First-principles data

Compound  Symmetry  System  Theory  Remark  Result  lab value
Al₃GaN₄  No. 221  -  MACE-MPA-0 (machine-learned potential)  -  volume per atom 8.7 Å3/atom  -
Zn₂CdSe₃  No. 36  -  HSE06@PBE  -  calculated VBM–CBM gap 1.96 eV  -
Li4CuCoO4  P2/m  -  PBE  -  lattice constant a 5.284 Å; lattice parameter b 2.812 Å; unit-cell parameter c 6.677 Å; density 3.723 g/cc; mean distance to the closest neighbouring atom 1.942 Å; lattice parameter β (conventional cell) 105.6 degrees  -
SrCu₂Ga  No. 166  -0.5% uniaxial strain along [0001]  PBEsol  -  electronic density of states near the Fermi level (within about 0.2 eV) 0.485 states/eV per atom; mean magnitude of the group velocity on the Fermi surface 6.156 10⁵ m/s; strain energy 0.171 meV/atom; uniaxial stress (+ tensile, − compressive) -0.437 GPa  -
zinc-blende GaAs  F-43m  -  GW (G0W0 from PBE)  -  calculated VBM–CBM gap 0.61 eV  band gap 1.43 eV (sphalerite, at Γ)
IrNi₂Au  No. 47  at 3 GPa  PBE  -  volume per atom 13.4 Å3/atom  -
Ir₂NiCu  No. 139  -  PBE  -  softest optical mode frequency at q = 0 (negative if unstable) 92.39 cm-1  -
W₃Ta₄  No. 160  -  PBEsol  -  volume per atom 17.3 Å3/atom  -
hafnium oxysulfide  No. 198  -  PBEsol  -  G_VRH 61.76 GPa; E_VRH 163.5 GPa; elastic modulus C11 232.6 GPa; elastic modulus C12 115.1 GPa; elastic modulus C44 63.87 GPa  -
CaAl₂ZrSe₆  No. 121  -  SevenNet-0 (machine-learned potential)  without LO-TO splitting  highest Γ-point phonon frequency 323 cm-1  -
NaLiTaNbO₆  No. 146  -0.75% biaxial strain in the (0001) plane  PBEsol  -  volume per atom 11.2 Å3/atom  -
YLaCl₆  No. 174  +1% biaxial strain in the (0001) plane  r2SCAN  -  lattice constant a 7.538 Å; unit-cell parameter c 4.162 Å; density 3.572 g/cc; mean distance to the closest neighbouring atom 2.865 Å; shortest center-to-vertex distance in the Cl coordination polyhedron 2.822 Å; longest Cl–X distance (X = first-shell neighbor) 3.465 Å  -
LiC  No. 71  +3% uniaxial strain along [001], other dimensions held  PBEsol  -  calculated minimum vertical band gap 3.492 eV  -
InGa₅N₆  No. 8  +2% biaxial strain in the (001) plane, other dimensions held  PBE  -  mean distance to the closest neighbouring atom 2.001 Å; shortest center-to-vertex distance in the N coordination polyhedron 1.956 Å; longest N–X distance (X = first-shell neighbor) 2.176 Å  -
CdSiBi₂  No. 156  -  PET-MAD-S 1.6 (machine-learned potential)  -  G_VRH 7.80 GPa; E_VRH 21.89 GPa; elastic modulus C11 47.71 GPa; elastic modulus C12 39.37 GPa; elastic modulus C13 25.58 GPa; elastic modulus C33 61.74 GPa  -
Au₂Mn₂AsSb  No. 99  -  PBEsol  -  net magnetic moment μ 0.05 Bohr magnetons per atom  -
LaTi₂NbO₇  No. 63  on the lattice of LaY2NbO7  optB88-vdW  doubtful  electronic density of states near the Fermi level (within about 0.4 eV) 0.525 states/eV per atom; degree of spin polarisation around EF 55.60 %  -
Cd₄ZnSe₅  No. 119  -  HSEsol  -  calculated minimum vertical band gap 1.471 eV  -
wolframite nickel tungstate  -  -1.2% uniaxial strain along [001]  mBJ  -  net magnetic moment μ 0.33 Bohr magnetons per atom  -
LaN  Fm-3m  on the lattice of HoN  PBE  -  calculated VBM–CBM gap 0.00 eV  -
HfBrCl  No. 129  -  PBE  -  volume per atom 22.1 Å3/atom  -
Na6Te2O8FCl  Fm-3m  -  PBEsol  -  softest optical mode frequency at q = 0 (negative if unstable) 64.82 cm-1  -
L10 AuCu  -  -  PBE+D3(BJ)  doubtful: it includes the strain energy of another functional's geometry  formation energy -0.04 eV atom⁻¹  formation enthalpy -18 kJ/mol, or -0.0932 eV per atom (at 320 K, by liquid tin solution calorimetry)
Sn3S5Se  P3m1  -  LDA  -  B0 41 GPa  -